At the GGA-PBEsol level, TaNbRu2 in P4/mmm shows an average volume per atom of 15.6 Å³ per atom.
When unstrained LaSF (P4/nmm) is measured, the volume is 19.09 Å³/atom (diffraction). According to GGA-PBEsol, PbFCl-type LaSF ((001) biaxial strain, ε = -1.5%) has an average volume per atom of 18.1 Å³ per atom.
At the GGA-PBEsol level, ScAlN2 in P3m1 ((0001) biaxial strain, ε = +1.2%) (remark: without LO-TO splitting) shows a highest-frequency Γ mode without LO–TO splitting of 648 1/cm.
Experiment gives Lu (P63/mmc) a volume of 29.69 Å³/atom (diffraction). According to r²SCAN, hcp Lu has an average volume per atom of 29.0 Å³ per atom.